First-principles data

At the DFT-PBEsol level, TiNi2Si3 in I4/mmm, #139 shows a density of states within about 0.4 eV of the Fermi energy of 0.450 states/eV per atom.
According to HSE06+D3(BJ), C6H10Cl4N4Pt in P-1, #2 has a calculated bandgap of 3.8 eV.
According to PBEsol+SOC, CoNi2Cd in P4/mmm, #123 has a density of states within about 0.2 eV of the Fermi energy of 0.980 states/eV per atom, a largest local spin magnetic moment μ_spin of 1.769 μB and a largest magnitude of the atomic orbital moment μL of 0.083 μB.
According to HSE06+D3, La2GeCl2 in R-3m, #166 has a cell length a of 4.356 angstrom, a lattice parameter c of 28.49 angstrom, a density of 4.484 g/cc, a mean NN distance of 2.972 angstrom, a shortest bond length from La to its first coordination sphere of 2.954 angstrom and a first-shell La bond distance (max.) of 3.044 angstrom.
According to HISS+SOC, SnSe in P21/m, #11 (uniaxial strain ε = -2% along [100]) has a calculated bandgap of 0.9 eV. Experiment gives unstrained SnSe (Pnma) a band gap of 0.9 eV (indirect).
According to SCAN, ZrMn2Zn3 in P4/mmm, #123 (biaxial ε∥ = -3%, (001) plane) has a density of states within about 0.4 eV of the Fermi energy of 0.483 states/eV per atom and a largest local spin magnetic moment μ_spin of 3.907 μB.
At the DFT-PBEsol level, Cu2B2SSe3 in P1, #1 (remark: doubtful: it relaxed to a cell whose proportions differ from the given one's by over 8%) shows an energy measured from that of the C2 ordering with an unlike-pair fraction of 50% of 3.859 meV/atom and a harmonic average of the effective mass of holes over crystal directions of 0.373 mₑ.
At the PET-MAD-S 1.6 (machine-learned potential) level, ordered Ta0.5Nb0.5Pd3 in P-6m2, #187 (biaxial ε∥ = +1%, (11-20) plane) shows a strain energy Es of 3.075 meV/atom and a mean in-plane stress (negative in compression) of 3.157 GPa.
At the LAK level, HfTiAg in P4/mmm, #123 shows a calculated bandgap of 0.0 eV.
At the HSE06+D3(BJ) level, C16H10HgN4O2 in P-1, #2 (remark: doubtful: the cell isn't fully relaxed) shows an electron effective mass m* of 1.06 mₑ.
At the TASK level, Al7Sb5As2 in R3m (+1% biaxial strain in the (0001) plane) shows an electron effective mass m* of 0.25 mₑ.
At the DFT (LDA) level, RbTe in Pbam (+2.4% uniaxial strain along [100], other dimensions held) (remark: doubtful) shows an electron effective mass m* of 0.72 mₑ.
At the DFT (r2SCAN) level, RuCo5Cu2 in Immm, #71 shows a density of states within about 0.2 eV of the Fermi energy of 0.757 states/eV per atom, a spin polarization near EF of -50.96 % and a largest local spin magnetic moment μ_spin of 1.968 μB.
At the DFT-PBEsol level, ordered GaP0.5As0.5 in P3m1, #156 (remark: without LO-TO splitting) shows an ω_max(Γ) of 365 cm^-1.
At the PBEsol+DMFT level, Mn3AlB4 in Pmmm (-1% biaxial strain in the (001) plane) shows a largest local d moment surviving at long times in the paramagnet of 1.319 μB and a maximum short-time (τ = 0) d-shell moment of 2.182 μB.
At the r2SCAN+D3(BJ) level, C10H6Se2 in P-1, #2 (biaxial ε∥ = -1%, (001) plane) shows a calculated bandgap of 2.3 eV.
At the PBEsol+DMFT level, V5Se2 in I4/mmm, #139 (with the lattice vectors of Nb5Se2) shows a largest local d moment surviving at long times in the paramagnet of 0.777 μB, a maximum short-time (τ = 0) d-shell moment of 2.141 μB and a ratio of the quasiparticle effective mass to the band mass of 1.607.
At the MACE-MPA-0 (machine-learned potential) level, Ni7Li3 in C2/m shows a lowest optical phonon frequency at Γ (imaginary shown as negative) of 86.61 cm^-1.
According to hybrid DFT (HSE06), YPd5Se in P4/mmm, #123 (uniaxial strain ε = +1.5% along [001]) has a density of states within about 0.2 eV of the Fermi energy of 0.348 states/eV per atom.
At the PET-OMat-S (machine-learned potential) level, VRu4Ge3 in I4/mmm (remark: without LO-TO splitting) shows an ω_max(Γ) of 304 cm^-1.
According to DFT-PBEsol, ordered Rb0.5K2.5As in P3m1, #156 has an average volume per atom of 37 Å³/atom.
According to hybrid DFT (HSE06), TiTaWCo in F-43m, #216 (remark: without LO-TO splitting) has an ω_max(Γ) of 252 cm^-1.
According to SevenNet-0 (machine-learned potential), Ti3Ni2In3 in P-62m, #189 has a lowest optical phonon frequency at Γ (imaginary shown as negative) of 62.66 cm^-1.
According to DFT-PBEsol, Si3Ge6C in R3m, #160 has a ΔEf of 0.2 eV per atom.
According to HSE06+D3, IF5 in Cmc21, #36 (4 GPa) has a calculated minimum vertical band gap of 6.125 eV.
At the r2SCAN+D3(BJ) level, C2N2S2Se in Pnma, #62 (biaxial ε∥ = +2.4%, (001) plane) shows an average volume per atom of 20 Å³/atom. Experiment gives unstrained C2N2S2Se (Pnma) a volume of 20.39 Å³/atom (diffraction).
According to BEEF-vdW, Mn4HgGaC2 in P-6m2, #187 has a total magnetic moment per atom of 1.1 Bohr magnetons per atom.
According to WC, TaMoRu3Co3 in P-4m2, #115 (applied [100]–[001] shear of +2.25%) has a density of states within about 0.2 eV of the Fermi energy of 0.934 states/eV per atom.
At the DFT-PBEsol level, Fe3Ge in Pm-3n, #223 shows a density of states within about 0.2 eV of the Fermi energy of 0.723 states/eV per atom, a spin polarization near EF of -16.54 % and a largest local spin magnetic moment μ_spin of 2.295 μB. When Fe3Ge (Pm-3m) is measured, the ordered moment is 2.2 μB (for Fe, magnetization and Mossbauer spectroscopy).
According to PET-OMat-S (machine-learned potential), Fe12NiPd3 in Pm-3m, #221 has a longitudinal acoustic velocity (polycrystalline average) of 5.168 km/s, a vt (polycrystal) of 2.360 km/s and a Debye temperature derived from elastic moduli of 340.6 K.
According to DFT (r2SCAN), Cr2CoGe in P4/mmm, #123 has an average volume per atom of 12 Å³/atom.
At the DFT (r2SCAN) level, KBi2NbSe6 in C2/m, #12 shows an electron effective mass m* of 0.69 mₑ.